Simulation summary

| Compound | Symmetry | Case | observed | Theory | Remark | E_vac − E_VBM [eV] |
|---|---|---|---|---|---|---|
| HfSSe | P3m1 | sheet, 1 layer | - | rSCAN | doubtful | 6.06 |
| CsCl-type CsH | Pm-3m | (110) surface, 13.6 Å film | - | HSEsol | - | 3.47 |
| PbCdS2 | R-3m | (11-20) slab, 6.0 Å thick | - | DFT (PBEsol) | - | 4.66 |
| MgC2 (magnesium acetylide) | I4/mmm | (001) slab, 5.6 Å thick | - | DFT (PBEsol) | - | 6.88 |
| Si4H | - | atomically thin sheet, outermost H replaced by Cl | - | DFT (PBEsol) | - | 5.46 |
| marcasite-type FeSe2 | Pnnm | (010) surface, 11.6 Å film | - | DFT (PBEsol) | doubtful | 4.90 |
| BiSbTe3 | P2/m | atomically thin sheet, N = 2 layers | - | PBE+D3(BJ) | - | 4.78 |
| Cd2Sn3O8 | C2/m | (110) surface, 10.9 Å film | - | PBE0@PBE | - | 8.45 |
| low quartz (silica) | - | (0001) slab, 12.7 Å thick | SiO2 (amorphous): ionisation energy 9.4 eV | PBEsol+D3(BJ) | - | 8.36 |
| Pb3S2Se | P-3m1 | (11-20) slab, 4.2 Å thick | - | DFT (PBE) | - | 4.78 |
| SbPO4 (antimony phosphate) | P2_1/m | (010) slab, 14.6 Å thick | - | r2SCAN meta-GGA | - | 7.06 |
| rock salt magnesium sulfide | - | (001) slab, 15.5 Å thick | - | AM05 | - | 5.29 |
| alpha-cristobalite GeO2 | P41212 | (001) surface, 11.0 Å film | - | PBE+D3(BJ) | - | 7.84 |
| geikielite (magnesium titanate) | R-3 | (0001) slab, 4.6 Å thick | - | BLYP | - | 4.83 |
| SnGe5 | Imm2 | (010) slab, 12.4 Å slab, dangling bonds saturated with H | - | WC | - | 4.13 |
| Sb2Se3 (antimony selenide) | Pnma | atomically thin sheet, N = 2 layers | Sb2Se3 (orthorhombic, Pbnm setting, Pnma): ionisation energy 5.13 eV ((100) face, XPS valence band edge and secondary electron cut-off) | DFT-LDA | - | 5.03 |